- Al4 Ni3 [R-3m, no. 166]: GGA-PBEsol lattice parameter along the a axis 2.740 angstrom, lattice parameter c 42.02 angstrom
- O4 Sn2 Ti1 [P42/mbc, no. 135], gallium-on-titanium substitution, sublattice concentration 1/4: GGA-PBEsol lattice parameter along the a axis 8.375 angstrom, lattice parameter c 5.954 angstrom, average bond length at the dopant site (6 nearest neighbors) 2.008 angstrom, volume change per atom -1.689 %
- MnReS4 [P-1]: PBE+D3(BJ) lattice parameter along the a axis 6.174 angstrom, length of lattice vector b 6.216 angstrom, lattice parameter c 6.332 angstrom, density 6.075 g/cm^3, mean distance to the closest neighbouring atom 2.284 angstrom, mean interlayer distance 5.870 angstrom
- As1 B2 Sb1 [R3m, no. 160], silicon-on-boron substitution (next to 3 As and 1 Sb), sublattice concentration 1/16: r²SCAN lattice parameter along the a axis 3.601 angstrom, lattice parameter c 35.01 angstrom, average bond length at the dopant site (4 nearest neighbors) 2.392 angstrom, volume change per atom 2.699 %
- Mg3 S1 Te2 [P3m1, no. 156], bismuth-on-tellurium substitution (site 1 of 2), sublattice concentration 1/8: GGA-PBEsol lattice parameter along the a axis 4.321 angstrom, lattice parameter c 10.96 angstrom, average bond length at the dopant site (4 nearest neighbors) 2.820 angstrom, volume change per atom 0.351 %
- Al1 Zn1 [P-6m2, no. 187]: GGA-PBEsol lattice parameter along the a axis 2.794 angstrom, lattice parameter c 4.572 angstrom
- Mo1 S4 Zr1 [Cm, no. 8]: r2SCAN+D3(BJ) lattice parameter along the a axis 5.824 angstrom, length of lattice vector b 3.361 angstrom, lattice parameter c 12.33 angstrom, density 4.394 g/cm^3, mean distance to the closest neighbouring atom 2.488 angstrom, average distance from Zr to its 6 nearest neighbors 2.527 angstrom
- ε-Au3In, tin-on-indium substitution, doped with 25% tin: r²SCAN lattice parameter along the a axis 4.737 angstrom, length of lattice vector b 6.062 angstrom, lattice parameter c 5.172 angstrom, average bond length at the dopant site (12 nearest neighbors) 2.989 angstrom, volume change per atom 0.621 %
- In2 N7 Sc5 [Immm, no. 71], mercury-on-indium substitution, sublattice concentration 1/4: GGA-PBEsol lattice parameter along the a axis 3.224 angstrom, length of lattice vector b 4.536 angstrom, lattice parameter c 22.41 angstrom, average bond length at the dopant site (6 nearest neighbors) 2.402 angstrom, volume change per atom 0.886 %
- Ga1 In1 S1 Se1 [R3m, no. 160], lead-on-indium substitution, sublattice concentration 1/7: PBE+D3(BJ) lattice parameter along the a axis 3.843 angstrom, lattice parameter c 24.09 angstrom, average bond length at the dopant site (4 nearest neighbors) 2.975 angstrom, volume change per atom 1.855 %
- vacancy-ordered double perovskite Cs2SnCl6, tellurium-on-tin substitution, sublattice concentration 1/4: r²SCAN lattice parameter along the a axis 10.50 angstrom, average bond length at the dopant site (6 nearest neighbors) 2.558 angstrom, volume change per atom 0.522 %
- Cu3 Sn1 [P63/mmc, no. 194]: r²SCAN lattice parameter along the a axis 5.529 angstrom, lattice parameter c 4.257 angstrom, density 9.117 g/cm^3, mean distance to the closest neighbouring atom 2.613 angstrom, smallest interatomic separation 2.575 angstrom [experiment: Cu3 Sn1 (phase not stated): density 8.9 g/cm³ (298 K)]
- TiMoSi2 [Pmn21], Zr substituting for Ti, 12.5% Zr: r²SCAN lattice parameter along the a axis 3.956 angstrom, length of lattice vector b 6.086 angstrom, lattice parameter c 4.859 angstrom, average bond length at the dopant site (7 nearest neighbors) 2.697 angstrom, volume change per atom 1.373 %
- Au4SnBi [R3]: GGA-PBE lattice parameter along the a axis 5.643 angstrom, lattice parameter c 14.13 angstrom
- C4 Co1 Sc3 [Immm, no. 71]: r²SCAN lattice parameter along the a axis 3.440 angstrom, length of lattice vector b 4.322 angstrom, lattice parameter c 11.95 angstrom, density 4.522 g/cm^3, mean distance to the closest neighbouring atom 1.871 angstrom, smallest interatomic separation 1.450 angstrom [experiment: a = 3.395, b = 4.375, c = 11.997 Å (high-temperature orthorhombic, single crystal, 300 K, single-crystal X-ray diffraction, on the paper's own axes)]
- cubic SrTiO3, nickel-on-titanium substitution, sublattice concentration 1/8: DFT-LDA lattice parameter along the a axis 3.840 angstrom, average bond length at the dopant site (6 nearest neighbors) 1.874 angstrom, volume change per atom -1.655 %
- chalcopyrite LiInTe2 [I-42d], Ni substituting for Li, 1 in 8: r²SCAN lattice parameter along the a axis 6.420 angstrom, lattice parameter c 12.71 angstrom, average bond length at the dopant site (4 nearest neighbors) 2.561 angstrom, volume change per atom -1.925 %
- Cs2Pb2Sn2O7 [P-3]: GGA-PBEsol lattice parameter along the a axis 6.220 angstrom, lattice parameter c 8.797 angstrom, density 5.801 g/cm^3, mean distance to the closest neighbouring atom 2.172 angstrom, average distance from Cs to its 9 nearest neighbors 3.226 angstrom
- YNi5 [P6/mmm]: GGA-PBEsol lattice parameter along the a axis 4.808 angstrom, lattice parameter c 3.899 angstrom [experiment: a = 4.893, c = 3.975 Å (hexagonal)]
- alpha-Hg3S2Cl2, selenium-on-sulfur substitution, sublattice concentration 1/8: r²SCAN lattice parameter along the a axis 9.069 angstrom, average bond length at the dopant site (3 nearest neighbors) 2.528 angstrom, volume change per atom 0.600 %
- C5 Si3 Ti2 [P3m1, no. 156], scandium-on-titanium substitution (site 1 of 2), sublattice concentration 1/6: r²SCAN lattice parameter along the a axis 3.178 angstrom, lattice parameter c 13.26 angstrom, average bond length at the dopant site (4 nearest neighbors) 2.159 angstrom, volume change per atom 1.395 %
- Ge1 Ni2 Si1 [Pmn21, no. 31]: GGA-PBE lattice parameter along the a axis 3.408 angstrom, length of lattice vector b 5.320 angstrom, lattice parameter c 5.726 angstrom, density 6.978 g/cm^3, mean distance to the closest neighbouring atom 2.322 angstrom, smallest interatomic separation 2.279 angstrom
- RhPb2 [I4/mcm]: GGA-PBE lattice parameter along the a axis 6.802 angstrom, lattice parameter c 5.921 angstrom, density 12.54 g/cm^3, mean distance to the closest neighbouring atom 2.939 angstrom, smallest interatomic separation 2.939 angstrom [experiment: a = 6.664, c = 5.865 Å (C16 type)]
- CsAs4F13 [I-4]: GGA-PBEsol lattice parameter along the a axis 9.572 angstrom, lattice parameter c 6.692 angstrom [experiment: a = 9.568, c = 6.726 Å (200 K, diffraction)]
- Ge1 Si1 [P-3m1, no. 164]: GGA-PBE lattice parameter along the a axis 3.951 angstrom, lattice parameter c 6.527 angstrom
- K6 S4 Zn1 [P63mc, no. 186]: GGA-PBEsol lattice parameter along the a axis 9.679 angstrom, lattice parameter c 7.545 angstrom [experiment: a = 9.779, c = 7.623 Å (powder X-ray diffraction)]
- 6H-SiC [P63mc], Bi substituting for Si (site 3 of 3), 1 in 24: GGA-PBE lattice parameter along the a axis 3.130 angstrom, lattice parameter c 15.34 angstrom, average bond length at the dopant site (4 nearest neighbors) 2.157 angstrom, volume change per atom 2.664 %
- Sb2 Sn1 Te4 [R-3m, no. 166]: rev-vdW-DF2 lattice parameter along the a axis 4.368 angstrom, lattice parameter c 41.42 angstrom, density 6.350 g/cm^3, mean distance to the closest neighbouring atom 3.086 angstrom, mean interlayer distance 13.81 angstrom [experiment: a = 4.31, c = 41.7 Å (hR7, electron diffraction), density 6.493 g/cm³ (trigonal, calculated from lattice parameters)]
- Ag1 Au1 [R-3m, no. 166], cadmium-on-gold substitution, doped with 12.5% cadmium: GGA-PBE lattice parameter along the a axis 2.949 angstrom, lattice parameter c 14.34 angstrom, average bond length at the dopant site (12 nearest neighbors) 2.949 angstrom, volume change per atom 0.850 %
- Hf1 O10 Zr4 [I4/m, no. 87], niobium-on-hafnium substitution, sublattice concentration 1/4: GGA-PBE lattice parameter along the a axis 8.079 angstrom, lattice parameter c 5.106 angstrom, average bond length at the dopant site (8 nearest neighbors) 2.188 angstrom, volume change per atom -0.221 %
- Al5P2As3 [R3m]: GGA-PBEsol lattice parameter along the a axis 3.961 angstrom, lattice parameter c 48.48 angstrom
- C1 Li1 [Immm, no. 71], (001) biaxial strain, ε∥ = -1.2%: GGA-PBEsol lattice parameter along the a axis 3.530 angstrom, length of lattice vector b 4.750 angstrom, lattice parameter c 5.330 angstrom [experiment: C1 Li1 (Immm): a = 3.652, b = 4.831, c = 5.434 Å (diffraction, on the paper's own axes)]